Crystal, Symmetry, Case, Functional, Remark, V/N [A^3/atom], experimental value
Pb2SSe, "R-3m, No. 166", at 1 GPa, DFT-LDA, -, 25.3, -
normal spinel magnesium orthostannate, "Fd-3m, No. 227", at 5 GPa, GGA-PBEsol, -, 10.9, -
Cu2CoSnSe4 (copper cobalt tin selenide), "Fmm2, No. 42", +1.5% uniaxial strain along [001], MACE-MPA-0 (machine-learned potential), -, 23.0, unstrained Cu2CoSnSe4 (I-42m): volume 22.72 Å³/atom (diffraction)
PbSi3C4, Amm2, Pm order, PET-OMAD-S (machine-learned potential), -, 12.1, -
Zn2SeTe, P2, -, Stillinger-Weber (force field), doubtful: it relaxed to a cell whose proportions differ from the given one's by over 8%, 24.3, -
AlScGaInS6, "R3, No. 146", -, SevenNet-l3i5 (machine-learned potential), -, 20.0, -
rock-salt lithium fluoride, -, at 10 GPa, DFT-LDA, -, 6.8, LiF (Fm-3m) at ambient pressure: volume 8.17 Å³/atom (diffraction)
FeMgF4, "Cmmm, No. 65", -0.75% uniaxial strain along [001], GGA-PBEsol, -, 11.5, -
MoZrHf2N4, "P-6m2, No. 187", P-6m2 order with 14% unlike pairs, PET-OMAD-S (machine-learned potential), -, 11.4, -
AlGa5P3As3, "Pmm2, No. 25", +1% uniaxial strain along [001], PET-OMat-S (machine-learned potential), -, 22.3, -
MgZn3Se4, R-3m, -, r²SCAN, -, 19.2, -
LaZn2, Imma, +1.6% biaxial strain in the (001) plane, r²SCAN, -, 22.2, unstrained LaZn2 (Imma): volume 23.00 Å³/atom (diffraction)
Lu4Sb2O, "I4/mmm, No. 139", -, MACE-MPA-0 (machine-learned potential), doubtful: it relaxed to a cell whose proportions differ from the given one's by over 8%, 22.5, -
SnMg4SiO8, "C2/m, No. 12", -, GGA-PBEsol, -, 10.6, -
PbSnSSe, Pmm2, -, DFT-LDA, -, 25.5, -
TiZrGe2, "Pmn2_1, No. 31", -, vdW-DF-C09, -, 17.2, -